When Ca3Cu2Al7 (R-3m) is calculated with r2SCAN, the average volume per atom is 19 Å³/atom.
When RbF2 (C2/m) is calculated with r2SCAN+rVV10, the average volume per atom is 18 Å³/atom.
We ran r2SCAN+rVV10 on IrReAs2Te2 (P21) and found that its average volume per atom is 20 Å³/atom.
We ran r2SCAN+rVV10 on HgZn2Cl6 (C2) and found that its average volume per atom is 25 Å³/atom.
When KCu2S2 (Pnnm) is calculated with rev-vdW-DF2, the average volume per atom is 20 Å³/atom.
We ran r2SCAN+rVV10 on CsAsCl6 (P1) and found that its average volume per atom is 29 Å³/atom.
When Ba2Sb2HCl (Pm) is calculated with r2SCAN+rVV10, the average volume per atom is 30 Å³/atom.
We ran r2SCAN+rVV10 on Cs2HgCdCl6 (Fm-3m) and found that its average volume per atom is 29 Å³/atom.
Experimentally, NdRu2Si2 (I4/mmm) has a volume of 17.12 Å³/atom (diffraction). When NdRu2Si2 (I4/mmm) is calculated with r2SCAN, the average volume per atom is 17 Å³/atom.
We ran r2SCAN on Cs3TlCl4 (R3m) and found that its average volume per atom is 41 Å³/atom.
We ran r2SCAN on Ba2Sr3Zn7 (P-62m) and found that its average volume per atom is 30 Å³/atom.
We ran r2SCAN on ScFeC2 (P4/nmm) and found that its average volume per atom is 10 Å³/atom.
We ran r2SCAN+rVV10 on Sc2SnC (P63/mmc) and found that its average volume per atom is 18 Å³/atom.
When MgIn2Se4 (P-1) is calculated with r2SCAN+rVV10, the average volume per atom is 27 Å³/atom.
When TaRu2B2 (P31) is calculated with r2SCAN, the average volume per atom is 11 Å³/atom.
When Al3CrO4(OH)4 (R3m) is calculated with r2SCAN+U+rVV10, the average volume per atom is 8 Å³/atom.